Crystal, Symmetry, measured, Functional, Remark, net spin moment [Bohr magnetons per atom]
MnPtF4, I4/mcm, -, DFT (r2SCAN), -, 0.0
cubic perovskite BaRuO3, No. 221, saturation moment per atom = 0.16 μB (3C cubic perovskite), DFT-LDA, doubtful, 0.2